LaPt5 [P6/mmm]
functional: DFT (PBE)
average DOS within approximately ±0.4 eV of the Fermi level: 0.706 states/eV per atom

B2 WMo [Pm-3m], (110) surface, 17.8 Å film
functional: DFT (r2SCAN)
average DOS within approximately ±0.2 eV of the Fermi level: 0.582 states/eV per atom

indium(III) nitride (InN) [F-43m, No. 216]
functional: PET-OMat-S+D3(BJ) (machine-learned potential)
average volume per atom: 15.8 Å³ per atom
experimental value: InN (P63mc): volume 15.39 Å³/atom (diffraction)

ZrTa2C3 [P-3m1, No. 164], Sc substituting for Zr, 1 out of 4
functional: DFT (r2SCAN)
average DOS within approximately ±0.4 eV of the Fermi level: 0.260 states/eV per atom

InGaAlSb3 [Imm2, No. 44], (010) surface, 4.4 Å thick
functional: DFT (PBEsol)
IP: 4.89 eV

PtPdGeSi [P21/m]
functional: SevenNet-0 (machine-learned potential)
bulk modulus B: 127 GPa

Ga4AlAs4Sb [Cm, No. 8]
functional: SevenNet-l3i5 (machine-learned potential)
average volume per atom: 25.0 Å³ per atom

potassium tetrafluoropalladate(II) (K2PdF4) [I4/mmm, No. 139], (001) surface, 19.2 Å thick
functional: revPBE
workfunction: 3.11 eV

Sn4S4SeTe3 [R3m, No. 160]
functional: DFT (PBEsol)
average DOS within approximately ±0.4 eV of the Fermi level: 0.281 states/eV per atom

ordered Hg0.5Zn0.5S [P3m1, No. 156]
functional: Stillinger-Weber (force field)
lowest zone-center optical phonon frequency (negative if imaginary): 74.46 1/cm

In6PN5 [P31m, No. 157], (10-10) surface, 5.5 Å thick
functional: hybrid DFT (HSE06)
IP: 5.50 eV

In2GaTe4 [P3m1, No. 156]
functional: DFT (r2SCAN)
average DOS within approximately ±0.2 eV of the Fermi level: 0.468 states/eV per atom

C11b HfPd2
functional: DFT (r2SCAN)
average DOS within approximately ±0.4 eV of the Fermi level: 0.499 states/eV per atom

Cu3Sn, (0001) thin film, roughly 9 angstroms thick
functional: r2SCAN+D3(BJ)
average DOS within approximately ±0.2 eV of the Fermi level: 0.270 states/eV per atom

Ru3Ni [Pmmm], (110) surface, 6.5 Å film
functional: DFT (PBE)
average DOS within approximately ±0.2 eV of the Fermi level: 1.197 states/eV per atom

4H-PbI2 [P63mc], sheet, 2 layers
functional: HSE06@PBE
IP: 6.67 eV